NaAlS₂ [No. 164] / rSCAN / V/N: 17.9 Å3/atom
zinc blende MgTe / MACE-MPA-0 (machine-learned potential) / V/N: 34.1 Å3/atom [observed: MgTe (P63mc): volume = 33.00 Å³/atom (diffraction)]
Zn2ScAl3O8 [R-3m] / MACE-MPA-0 (machine-learned potential) / V/N: 10.4 Å3/atom
Ti₅Pd [No. 65], under uniaxial strain of +2% in the [100] direction / HSE / V/N: 16.5 Å3/atom
MgLiVO₄ [No. 63], at a pressure of 5 GPa / MACE-MPA-0+D3(BJ) (machine-learned potential) / V/N: 10.5 Å3/atom [observed: MgLiVO4 (Cmcm) at ambient pressure: volume = 10.80 Å³/atom (293 K, diffraction)]
Cr2Mn [Cmcm] / MEAM (force field) / V/N: 12.2 Å3/atom
Mg₂Zn₅Se₂Te₅ [No. 160] / r²SCAN / V/N: 28.1 Å3/atom
La₃LuCo₄Si₄ [No. 107] / PET-OMat-S (machine-learned potential) / V/N: 20.2 Å3/atom